Simulation summary

Ba2SiP4 (I-42d, tetragonal) was studied in r2SCAN+rVV10, where its formation energy from the elements equals -1.0 eV/atom.
SnNbO3F (Cc, monoclinic) was studied in HSE06, where its calculated band gap equals 2.9 eV.
Within r2SCAN+U, Tl2NiPtO6 (R3, rhombohedral) is found to have a volumetric mass density of 10.61 g cm⁻³ and an energy relative to the most stable decomposition products of 81 meV/atom.
PbSc2Br6Cl2 (P2, monoclinic) was studied in rev-vdW-DF2, where its formation energy from the elements equals -1.6 eV/atom.
Within r2SCAN, NaLiSiO3 (Cc, monoclinic) is found to have a calculated smallest direct gap of 5.46 eV.
Within r2SCAN, TlCl (Fm-3m, cubic) (remark: without LO-TO splitting) is found to have a highest optical phonon frequency at Γ of 75 cm⁻¹. Experimentally, TlCl (Pm-3m) has a zone-centre TO phonon of 64 cm⁻¹ (far-infrared spectroscopy).
TiMoO2(PO4)2 (C2/c, monoclinic) was studied in r2SCAN+rVV10, where its pressure coefficient of the mean refractive index equals 17.32 10⁻³ per GPa, its maximum stress-optic constant C equals 15.77 per TPa, its largest longitudinal-mode acousto-optic figure of merit equals 59.4 10⁻¹⁵ s³/kg and its largest Brillouin scattering figure of merit n⁷p²/ρv equals 589 10⁻⁹ m² s/kg.
MgInGaTe4 (I-4) (start: r²SCAN) was studied in GW (G0W0@r2SCAN), where its calculated band gap equals 1.8 eV.
NaNbB2O6 (Cc, monoclinic) was studied in r2SCAN+rVV10, where its ε(0) equals 11.
K2LaO(AsO4) (Ima2, orthorhombic) was studied in r2SCAN, where its net magnetic moment μ equals 0.0 μ_B/atom.
Ni2Pt3ZnH2 (P4/mmm) was studied in PBE, where its volumetric mass density equals 14.61 g cm⁻³, its energy relative to the most stable decomposition products equals 71 meV/atom, its cohesive energy per atom equals 4.09 eV/atom and its total DOS at the Fermi energy equals 0.78 per eV per atom.
VP2 (C2/m, monoclinic) was studied in PBEsol, where its mean linear thermal expansion coefficient at 300 K (full QHA, PBEsol) equals 6.8 ×10⁻⁶ K⁻¹ and its proportion of the expansion from γ > 0 modes offset by γ < 0 modes at 300 K in PBEsol equals 0.0 %.
Within r2SCAN, TlVO2(TeO3) (Cc) is found to have a volumetric mass density of 5.74 g cm⁻³, an energy relative to the most stable decomposition products of 40 meV/atom and a cohesive energy per atom of 4.59 eV/atom. Experiment gives TlVO2(TeO3) (Pna21) a density of 6.103 g/cm³ (single crystal, calculated from X-ray cell, X-ray diffraction).
Ti2InN (R-3m, rhombohedral) was studied in isotropic Eliashberg theory in r2SCAN, where its isotropic Eliashberg Tc (r2SCAN) equals 4.4 K. Measurements on Ti2InN (Cr2AlC type, P63/mmc) find a superconducting temperature of 7.3 K (polycrystal, resistivity).
Within r2SCAN, Mg2Pd2In (P4/mbm, tetragonal) is found to have a net magnetic moment μ of 0.0 μ_B/atom.
LiGe (P4/mmm) was studied in r2SCAN, where its average volume per atom equals 15 Å³ per atom. In the lab, LiGe (I41/a) shows a volume of 17.23 Å³/atom (293 K, diffraction).